Calculated properties

Within PBEsol, a (110)-oriented surface of cubic CoTi (space group Pm$\bar{3}$m, no. 221) (16.6 Å thin film) (remark: doubtful) is found to have a net magnetization of 0.18 Bohr magnetons per atom.
monoclinic WMo$_{2}$Ni$_{2}$ (space group C2/m, no. 12) was studied in PET-OMat-S (machine-learned potential), where its E$_{form}$ equals 0.08 eV/atom.
Rb2SnI6 (space group Fm-3m) was studied in PBEsol, where its calculated bandgap equals 0.00 eV.
Within PET-OMat-S (machine-learned potential), a neutral Li interstitial in β-Si3N4 (space group P63/m) (28-atom cell, Si-rich) is found to have a defect formation enthalpy ΔH$_{f}$ of 0.04 eV.
A neutral Ga vacancy ($\mathrm{V_{Ga}}$) (site 2 of 8) in trigonal Ga$_{8}$TeSe$_{7}$ (space group P3m1, no. 156) (supercell size: 48 atoms) was studied in PBE+D3(BJ) (remark: doubtful), where its total spin magnetic moment of the cell equals 0.370 Bohr magnetons and its largest atomic spin magnetic moment equals 0.016 Bohr magnetons.
Within MACE-MPA-0 (machine-learned potential), a (100)-oriented surface of monoclinic AgPt$_{3}$Au$_{2}$ (space group C2, no. 5) (7.0 Å thin film) is found to have a surface energy σ of 1.00 J m⁻².
A (11$\bar{2}$0)-oriented surface of rhombohedral CsKBr$_{2}$ (space group R$\bar{3}$m, no. 166) (7.5 Å thin film) was studied in PBE, where its ionization potential equals 5.23 eV.
The (10-11) surface of rhombohedral Al4C3 (space group R-3m) (8.7 Å film) was studied in PBEsol, where its ionization potential equals 4.23 eV.
Within PET-OMat-S (machine-learned potential), fluorite-type CoSi$_{2}$ is found to have an atomic volume of 12.8 Å^3/atom. Measurements on it find a volume of 12.87 Å³/atom (diffraction).
Within PBE, a (10$\bar{1}$0)-oriented surface of hexagonal Ge$_{3}$Si (space group P6$_{3}$mc, no. 186) (H-terminated 7.0 Å slab) is found to have an ionization potential of 4.60 eV.
Within rVV10, a neutral Cr vacancy (site 1 of 2) in GeCr2SiTe6 (space group R3) (30-atom cell) is found to have a mean outward relaxation of the nearest neighbours around the defect of 0.098 Å and a largest displacement magnitude among host-lattice atoms of 0.156 Å.
Within PBE, neutral antisite Ir on the Ti sublattice ($\mathrm{Ir_{Ti}}$) in tetragonal TiIrO$_{4}$ (space group I$\bar{4}$m2, no. 119) (30-atom host supercell, chemical potentials taken from the elemental phases) is found to have a defect formation enthalpy ΔH$_{f}$ of 7.29 eV.
A Sb atom occupying a Nb lattice site ($\mathrm{Sb_{Nb}}$) in hexagonal WNbO$_{4}$ (space group P$\bar{6}$m2, no. 187) (substitution level 1/4) was studied in PBE+D3(BJ) (remark: doubtful), where its substitution energy equals 6.30 eV.
Within PBE, a (010)-oriented surface of orthorhombic Cd$_{2}$MnS$_{3}$ (space group Imm2, no. 44) (18.1 Å thin film) is found to have a net magnetization of 0.83 Bohr magnetons per atom.
A slab cut parallel to the (001) plane of WSi$_{2}$ (thickness ≈ 12 Å, As substituted for the outermost Si) was studied in PBE+SOC, where its density of states within about 0.2 eV of the Fermi energy equals 0.646 states/eV per atom.
A (110)-oriented surface of chalcopyrite ZnSiAs$_{2}$ (space group I$\bar{4}$2d, no. 122) (5.9 Å thin film) was studied in HSE03, where its calculated bandgap equals 0.40 eV. In the lab, bulk ZnSiAs2 (chalcopyrite, I-42d) shows a band gap of 1.74 eV (300 K).
Cs2PtCl3F3 (space group Fmm2, No. 42) was studied in r2SCAN+SOC, where its E$_{form}$ equals -1.94 eV/atom.
Within HSE06, a neutral O vacancy ($\mathrm{V_{O}}$) (next to 2 Sn) in orthorhombic Ba$_{2}$TiSnO$_{6}$ (space group Amm2, no. 38) (supercell size: 30 atoms) is found to have a calculated largest energy gap near the Fermi level of 1.355 eV and a calculated electronic gap between occupied and empty levels of 1.355 eV.
A Fe atom occupying a Co lattice site ($\mathrm{Fe_{Co}}$) in orthorhombic CoPtSi$_{2}$ (space group Pmc2$_{1}$, no. 26) (substitution level 1/8) was studied in PBE, where its density of states within about 0.4 eV of the Fermi energy equals 0.290 states/eV per atom.
Within PBE, monoclinic AgAu$_{3}$In$_{4}$N$_{4}$I$_{4}$ (space group C2, no. 5) is found to have a ΔE$_{mix}$ vs. I212121 AgInNI and I212121 AuInNI of -2.011 meV per atom.
An Al atom occupying a Mg lattice site ($\mathrm{Al_{Mg}}$) (site 3 of 3) in orthorhombic Mg$_{3}$ZnF$_{8}$ (space group Pmmm, no. 47) (substitution level 1/9) was studied in PBE (remark: doubtful), where its total spin magnetic moment of the cell equals 0.159 Bohr magnetons and its largest atomic spin magnetic moment equals 0.021 Bohr magnetons.
An atomically thin sheet of trigonal SiSSe (space group P3m1, no. 156) (number of layers: 1) was studied in LDA (remark: doubtful), where its directional harmonic mean hole mass ⟨1/m$_{h}$*⟩⁻¹ equals 0.383 m₀.
Within r²SCAN, a (010)-oriented surface of orthorhombic CsO (space group Immm, no. 71) (6.4 Å thin film) is found to have an EA of 0.74 eV.
Within PBEsol, Al4InGaN6 (space group Cm) is found to have an average electron effective mass of 0.27 m₀.
An atomically thin sheet of trigonal ZrMoTeO$_{8}$ (space group P3m1, no. 156) (number of layers: 2) was studied in PBE, where its average electron effective mass equals 2.26 m₀.
monoclinic Pd$_{5}$Cu$_{2}$ (space group C2/m, no. 12) was studied in PET-OMat-S (machine-learned potential), where its isotropic shear modulus μ (Hill approximation) equals 44.54 GPa, its Young's modulus (Voigt–Reuss–Hill average) equals 121.9 GPa, its Hill-averaged Poisson ratio equals 0.368, its polycrystalline longitudinal sound velocity equals 4.437 km s⁻¹, its transverse wave speed c$_{T}$ in a polycrystalline solid equals 2.026 km s⁻¹ and its Debye temperature (elastic) equals 279.4 K.
CoPd (space group P-6m2) was studied in PBEsol, where its net magnetization equals 1.14 Bohr magnetons per atom. In experiments on CoPd (phase not stated), the saturation moment per atom is 1.16 μB.
A (11$\bar{2}$0)-oriented surface of rhombohedral AlGaMgO$_{4}$ (space group R3m, no. 160) (7.9 Å thin film) was studied in PET-OMAD-S (machine-learned potential), where its surface energy σ equals 1.03 J m⁻².
Within PBE, monoclinic HfSnGe$_{3}$SiN$_{8}$ (space group Pm, no. 6) is found to have a density of 5.677 g/cm³, a mean nearest-neighbor separation of 1.850 Å, a lattice constant a of 8.164 Å, a unit cell dimension b of 3.194 Å, a c-axis lattice parameter of 8.257 Å and a lattice parameter β (conventional cell) of 117.1 degrees.
A (001)-oriented surface of B1 PbSe (12.2 Å thin film) was studied in HSE03, where its ionization potential equals 4.59 eV.
An atomically thin sheet of orthorhombic WMoSe$_{4}$ (space group Pmmn, no. 59) (number of layers: 1) was studied in PBE+D3(BJ) (remark: doubtful), where its average electron effective mass equals 0.68 m₀.
Within r²SCAN, Y4SeSTe4 (space group Imm2) is found to have a lattice constant a of 4.531 Å, a unit cell dimension b of 19.60 Å and a c-axis lattice parameter of 7.859 Å.